{"formula": "AlGa₅PAs₅", "sg": "Pm", "case": "Zn_Ga defect (site 1 of 5), 1 in 10", "xc": "PBE", "lattice constant a [Å]": 6.963, "lattice constant b [Å]": 4.022, "lattice constant c [Å]": 9.917, "mean distance from the doped site to its 4 nearest neighbours [Å]": 2.453, "change in volume per atom [%]": -0.307}
{"formula": "TiO2-II", "sg": "Pbcn", "xc": "PBEsol", "lattice constant a [Å]": 4.541, "lattice constant b [Å]": 5.498, "lattice constant c [Å]": 4.886, "density [g/cm³]": 4.349, "mean distance to the nearest neighbour [Å]": 1.871, "shortest distance between two atoms [Å]": 1.871, "measured": "a = 4.531, b = 5.501, c = 4.906 Å (powder, on the paper's own axes), density 4.33 g/cm³ (columbite TiO2-II)"}
{"formula": "CuAu₆", "sg": "R3̄m", "xc": "PBE", "lattice constant a [Å]": 2.905, "lattice constant c [Å]": 49.51, "density [g/cm³]": 17.15, "mean distance to the nearest neighbour [Å]": 2.814, "shortest distance between two atoms [Å]": 2.693}
{"formula": "zinc-blende SnGe", "xc": "PBEsol", "lattice constant a [Å]": 6.116, "density [g/cm³]": 5.554, "mean distance to the nearest neighbour [Å]": 2.648, "mean distance from Ge to its 4 nearest neighbours [Å]": 2.648}
{"formula": "GaIn₃O₆", "sg": "R3", "case": "Pb_Ga defect, 1 in 4", "xc": "PBE", "lattice constant a [Å]": 5.518, "lattice constant c [Å]": 14.61, "mean distance from the doped site to its 6 nearest neighbours [Å]": 2.281, "change in volume per atom [%]": 3.535}
{"formula": "ZnMg₃O₄", "sg": "Pm3̄m", "case": "S_O defect (next to 6 Mg), 1 in 16", "xc": "PBE", "lattice constant a [Å]": 4.348, "mean distance from the doped site to its 6 nearest neighbours [Å]": 2.335, "change in volume per atom [%]": 5.223}
{"formula": "rock-salt lanthanum monoselenide", "sg": "Fm3̄m", "xc": "r2SCAN", "lattice constant a [Å]": 6.103, "density [g/cm³]": 6.367, "mean distance to the nearest neighbour [Å]": 3.051, "shortest distance between two atoms [Å]": 3.051, "measured": "a = 6.067 Å (fcc)"}
{"formula": "Cd2Zn6S7Se", "sg": "P3m1", "xc": "PBEsol", "lattice constant a [Å]": 3.883, "lattice constant c [Å]": 25.65}
{"formula": "indium(III) nitride", "sg": "F4̄3m", "xc": "PBE", "lattice constant a [Å]": 5.039, "density [g/cm³]": 6.689, "mean distance to the nearest neighbour [Å]": 2.182, "shortest distance between two atoms [Å]": 2.182, "measured": "a = 4.98 Å (cubic, 300 K), density 6.97 g/cm³ (cubic, X-ray)"}
{"formula": "AlSc₂Ga₃N₆", "sg": "P31m", "xc": "PBEsol", "lattice constant a [Å]": 5.708, "lattice constant c [Å]": 5.145, "density [g/cm³]": 4.690, "mean distance to the nearest neighbour [Å]": 1.943, "shortest distance between two atoms [Å]": 1.868}
{"formula": "germanium(IV) selenide", "case": "atomically thin sheet", "xc": "PBE", "lattice constant a [Å]": 3.627, "height between the outermost atoms [Å]": 3.033}
{"formula": "Ni₄TaTi", "sg": "F4̄3m", "case": "Hf_Ti defect, 1 in 4", "xc": "PBE", "lattice constant a [Å]": 6.769, "mean distance from the doped site to its 16 nearest neighbours [Å]": 2.865, "change in volume per atom [%]": 1.360}
{"formula": "ThGa2", "sg": "I41/amd", "case": "under +1.6% of biaxial strain in the (001) plane", "xc": "PBEsol", "lattice constant a [Å]": 4.278, "lattice constant c [Å]": 14.43, "measured": "unstrained ThGa2 (I41/amd): a = 4.237, c = 14.67 Å (diffraction)"}
{"formula": "zinc telluride", "sg": "F4̄3m", "xc": "PBEsol", "lattice constant a [Å]": 6.054, "density [g/cm³]": 5.777, "mean distance to the nearest neighbour [Å]": 2.621, "mean distance from Zn to its 4 nearest neighbours [Å]": 2.621, "measured": "a = 6.101 Å, density 5.64 g/cm³ (300 K)"}
{"formula": "c-boron monophosphide", "case": "Be_B defect, 1 in 27", "xc": "PBE", "lattice constant a [Å]": 4.562, "mean distance from the doped site to its 4 nearest neighbours [Å]": 2.044, "change in volume per atom [%]": 0.883}
{"formula": "TlRbO", "sg": "P4/nmm", "xc": "PBEsol", "lattice constant a [Å]": 5.076, "lattice constant c [Å]": 7.196}
{"formula": "Al₄P₃As", "sg": "Pm", "case": "Zn_Al defect (site 4 of 4), 6.25% Zn", "xc": "r2SCAN", "lattice constant a [Å]": 6.431, "lattice constant b [Å]": 3.867, "lattice constant c [Å]": 6.762, "mean distance from the doped site to its 4 nearest neighbours [Å]": 2.396, "change in volume per atom [%]": -0.177}
{"formula": "Co₂Ir", "sg": "C2/c", "xc": "PBE", "lattice constant a [Å]": 7.774, "lattice constant b [Å]": 4.518, "lattice constant c [Å]": 4.914, "density [g/cm³]": 14.03, "mean distance to the nearest neighbour [Å]": 2.562, "β of the conventional cell [°]": 121.8}
{"formula": "cubic BN", "case": "Zn incorporated on the B sublattice, 1 in every 27 substituted", "xc": "r2SCAN", "lattice constant a [Å]": 3.646, "mean distance from the doped site to its 4 nearest neighbours [Å]": 1.809, "change in volume per atom [%]": 3.045}
{"formula": "Pb3CdTe4", "sg": "C2/m", "xc": "PBEsol", "lattice constant a [Å]": 14.80, "lattice constant b [Å]": 4.485, "lattice constant c [Å]": 7.745, "density [g/cm³]": 8.156, "mean distance to the nearest neighbour [Å]": 3.098, "β of the conventional cell [°]": 99.73}
{"formula": "bismuth disulfide", "sg": "C2/m", "xc": "PBEsol", "lattice constant a [Å]": 15.77, "lattice constant b [Å]": 3.995, "lattice constant c [Å]": 11.21, "density [g/cm³]": 6.524, "mean distance to the nearest neighbour [Å]": 2.462, "β of the conventional cell [°]": 128.0}
{"formula": "Al₃Pd₃Sc₂", "sg": "P4̄m2", "xc": "PBEsol", "lattice constant a [Å]": 3.914, "lattice constant c [Å]": 8.422}
{"formula": "Nb₂TiCN₂", "sg": "P3̄m1", "case": "Pb_Ti defect, 1 in 4", "xc": "PBE", "lattice constant a [Å]": 3.175, "lattice constant c [Å]": 7.704, "mean distance from the doped site to its 6 nearest neighbours [Å]": 2.377, "change in volume per atom [%]": 5.919}
{"formula": "SnGe₂Si₃N₈", "sg": "Pm", "case": "Bi_Si defect (site 1 of 3), 1 in 6", "xc": "r2SCAN", "lattice constant a [Å]": 8.199, "lattice constant b [Å]": 3.123, "lattice constant c [Å]": 7.995, "mean distance from the doped site to its 4 nearest neighbours [Å]": 2.151, "change in volume per atom [%]": 6.257}
{"formula": "ZnCuS₂", "sg": "P3m1", "case": "P_S defect (next to 1 Cu and 3 Zn), under +2% of biaxial strain in the (0001) plane, 25% P", "xc": "PBEsol", "lattice constant a [Å]": 3.741, "lattice constant c [Å]": 6.105, "mean distance from the doped site to its 4 nearest neighbours [Å]": 2.329, "change in volume per atom [%]": 0.302}
{"formula": "WVS4", "sg": "P-6m2", "xc": "PBE+D3(BJ)", "lattice constant a [Å]": 3.147, "lattice constant c [Å]": 11.86}
{"formula": "ZrSi2-type hafnium disilicide", "xc": "PBEsol", "lattice constant a [Å]": 3.659, "lattice constant b [Å]": 14.39, "lattice constant c [Å]": 3.643, "measured": "a = 3.672, b = 14.57, c = 3.641 Å (diffraction, on the paper's own axes)"}
{"formula": "ZrGeSi₄N₈", "sg": "C2/m", "xc": "PBEsol", "lattice constant a [Å]": 9.872, "lattice constant b [Å]": 5.734, "lattice constant c [Å]": 5.735}
{"formula": "ZnMgO₂", "sg": "P3m1", "case": "Ag_Zn defect, under +3% of biaxial strain in the (0001) plane, 1 in 9", "xc": "PBEsol", "lattice constant a [Å]": 3.365, "lattice constant c [Å]": 4.892, "mean distance from the doped site to its 4 nearest neighbours [Å]": 2.198, "change in volume per atom [%]": -0.197}
{"formula": "titanium aluminium carbide 312", "sg": "P6₃/mmc", "case": "Mo_Ti defect (3-fold site), 16.7% Mo", "xc": "PBEsol", "lattice constant a [Å]": 3.040, "lattice constant c [Å]": 18.44, "mean distance from the doped site to its 3 nearest neighbours [Å]": 2.089, "change in volume per atom [%]": -1.177}
{"formula": "CdSiCTe", "sg": "P3m1", "case": "B substituting for Si, 1 in 9", "xc": "PBEsol", "lattice constant a [Å]": 3.830, "lattice constant c [Å]": 6.747, "mean distance from the doped site to its nearest neighbour [Å]": 1.436, "change in volume per atom [%]": -1.371}
{"formula": "NiWTi₂Si₄", "sg": "Pm", "xc": "PBEsol", "lattice constant a [Å]": 4.765, "lattice constant b [Å]": 3.548, "lattice constant c [Å]": 6.662, "density [g/cm³]": 6.725, "mean distance to the nearest neighbour [Å]": 2.370, "mean distance from W to its 6 nearest neighbours [Å]": 2.527}